{"formula": "Cs2MgSiTe4", "sg": "#121", "xc": "DFT-HSE06", "calculated band-gap energy [eV]": 2.2}
{"formula": "Sr3Yb2F10", "sg": "I4/mmm", "xc": "DFT-r2SCAN", "atomic volume [Å³ per atom]": 15}
{"formula": "TiB", "sg": "#62", "measured": "volume 10.67 Å³/atom (diffraction)", "xc": "DFT-r2SCAN", "atomic volume [Å³ per atom]": 11}
{"formula": "OsIrBe2", "sg": "Fm-3m", "xc": "DFT-PBE", "formation energy from the elements [eV/atom]": -0.3}
{"formula": "RbKSe", "sg": "#216", "xc": "G₀W₀@r2SCAN", "calculated smallest vertical QP gap minus fundamental QP gap (G₀W₀ without e–h interaction) [eV]": 0.22}
{"formula": "U2CN", "sg": "#166", "xc": "the free ion's multiplets", "free-ion μ_eff of the f ion at 300 K [μ_B]": 3.7}
{"formula": "NaYFe2O6", "sg": "P21/m", "xc": "r2SCAN+U", "site magnetic moment (max.) [μ_B]": 3.62, "saturation magnetisation μ_0M_s [T]": 0.88, "absolute value of the spin polarization at EF [%]": 100, "FM stabilisation energy against the most favourable competing order [meV per magnetic atom]": 15}
{"formula": "CuCl4", "sg": "#14", "xc": "r2SCAN+rVV10", "ρ [g cm⁻³]": 2.95, "cohesive energy Ec [eV/atom]": 2.40}
{"formula": "LaCu2AuSi", "sg": "#107", "xc": "DFT-r2SCAN", "incompressibility [GPa]": 108}
{"formula": "RbMnO2", "sg": "#59", "xc": "r2SCAN+U+rVV10", "site magnetic moment (max.) [μ_B]": 3.33, "saturation magnetisation μ_0M_s [T]": 0.00, "FM stabilisation energy against the most favourable competing order [meV per magnetic atom]": -49}
{"formula": "EuAu4Cd2", "sg": "#139", "xc": "DFT-r2SCAN", "incompressibility [GPa]": 93}
{"formula": "LuFe4Si2", "sg": "Cmmm", "xc": "DFT-r2SCAN", "calculated band-gap energy [eV]": 0.0}
{"formula": "MnS", "sg": "#57", "xc": "DFT-HSE06", "calculated band-gap energy [eV]": 2.8}
{"formula": "W3MoO8", "sg": "P1", "case": "no spin", "xc": "DFT-r2SCAN", "incompressibility [GPa]": 269}
{"formula": "NaHF(BF4)", "sg": "P-1", "xc": "DFT-HSE06", "calculated band-gap energy [eV]": 10.3}
{"formula": "Na2GeO2Te", "sg": "#36", "xc": "DFT-r2SCAN", "atomic volume [Å³ per atom]": 20}
{"formula": "Ba6YCu3", "sg": "#164", "xc": "DFT-r2SCAN", "site magnetic moment (max.) [μ_B]": 0.07, "saturation magnetisation μ_0M_s [T]": 0.01, "absolute value of the spin polarization at EF [%]": 35, "FM stabilisation energy against the most favourable competing order [meV per magnetic atom]": 71}
{"formula": "Li4CuCl5", "sg": "#10", "xc": "DFT-r2SCAN", "atomic volume [Å³ per atom]": 17}
{"formula": "PdCd", "sg": "P4/mmm", "measured": "volume 16.64 Å³/atom (diffraction)", "xc": "BEEF-vdW", "atomic volume [Å³ per atom]": 18}
{"formula": "NbSe2Cl2", "sg": "#12", "xc": "DFT-HSE06", "calculated band-gap energy [eV]": 1.3}
{"formula": "RbLiSiP2", "sg": "P4222", "xc": "r2SCAN+rVV10", "decomposition energy ΔEd (compound minus competing phases) [meV/atom]": -52}
{"formula": "PaCoGe", "sg": "#216", "xc": "DFT-r2SCAN", "total magnetic moment per atom [μB per atom]": 0.0}
{"formula": "FeSc2GaO6", "sg": "#187", "xc": "r2SCAN+U", "calculated smallest direct gap [eV]": 2.16}
{"formula": "YbOCl", "sg": "#166", "measured": "saturation moment per atom 0.5667 μB (layered trigonal R-3m, single crystal, in a saturating field, in the basal plane, 1.8 K, vibrating sample magnetometry)", "xc": "DFT-r2SCAN", "remark": "the magnetic order is undecided", "total magnetic moment per atom [μB per atom]": 0.3}